## perovskite Ti3AlC
DFT-r2SCAN results
shear modulus: 109 GPa
Young's modulus: 267 GPa
measured: shear modulus = 83.4 GPa (powder), Young's modulus = 208.9 GPa (powder)

## B2AsP (space group I-42d)
r2SCAN+rVV10 results
shear modulus: 155 GPa
Young's modulus: 351 GPa

## auricupride (Cu3Au)
DFT-r2SCAN results
shear modulus: 53 GPa
Young's modulus: 142 GPa
measured: Cu3Au (fcc, Fm-3m): Young's modulus = 114.74 GPa (polycrystal)

## MoFeP (space group Pnma)
DFT-r2SCAN results
shear modulus: 154 GPa
Young's modulus: 390 GPa

## AlSiCN (space group #156)
DFT-r2SCAN results
shear modulus: 130 GPa
Young's modulus: 319 GPa

## FeCo2Ge3 (space group Cmmm)
DFT-r2SCAN results
shear modulus: 71 GPa
Young's modulus: 181 GPa

## Cd3Te2S (space group #156)
DFT-r2SCAN results
shear modulus: 15 GPa
Young's modulus: 40 GPa

## LaY2Au3 (space group #65)
DFT-r2SCAN results
shear modulus: 26 GPa
Young's modulus: 71 GPa

## Sr3TeO6 (space group #14)
DFT-r2SCAN results
shear modulus: 54 GPa
Young's modulus: 140 GPa

## BaZr(BO3)2 (space group #167)
DFT-r2SCAN results
shear modulus: 36 GPa
Young's modulus: 96 GPa

## BaZnOS (space group #63)
DFT-r2SCAN results
shear modulus: 39 GPa
Young's modulus: 99 GPa

## Mn2Fe3Ga3 (space group #47)
DFT-r2SCAN results
shear modulus: 57 GPa
Young's modulus: 146 GPa

## ZrCuGeAs (space group #129)
DFT-r2SCAN results
shear modulus: 77 GPa
Young's modulus: 191 GPa

## ZrCu2Al5 (space group I4/mmm)
DFT-r2SCAN results
shear modulus: 79 GPa
Young's modulus: 194 GPa

## RuSi2 (space group #64)
DFT-r2SCAN results
shear modulus: 123 GPa
Young's modulus: 306 GPa

## Cu3Ga (space group #194)
DFT-r2SCAN results
shear modulus: 51 GPa
Young's modulus: 137 GPa

## In2Ge2O7 (space group Fd-3m)
DFT-r2SCAN results
shear modulus: 98 GPa
Young's modulus: 257 GPa

## monoclinic ScOF
DFT-r2SCAN results
shear modulus: 69 GPa
Young's modulus: 181 GPa

## Cu2GeTe3 (space group Imm2)
r2SCAN+rVV10 results
shear modulus: 25 GPa
Young's modulus: 66 GPa

## SrNi4Sn2 (space group #140)
DFT-r2SCAN results
shear modulus: 39 GPa
Young's modulus: 105 GPa

## Ba4Cu2Sc2O9 (space group #69)
DFT-r2SCAN results
shear modulus: 48 GPa
Young's modulus: 124 GPa

## ZnH8C6O4 (space group #2)
r2SCAN+rVV10 results
shear modulus: 11 GPa
Young's modulus: 27 GPa

## FeB-type TiSi
DFT-r2SCAN results
shear modulus: 106 GPa
Young's modulus: 259 GPa
measured: Young's modulus = 214.84 GPa

## CsCl-type RuGa
DFT-r2SCAN results
shear modulus: 104 GPa
Young's modulus: 270 GPa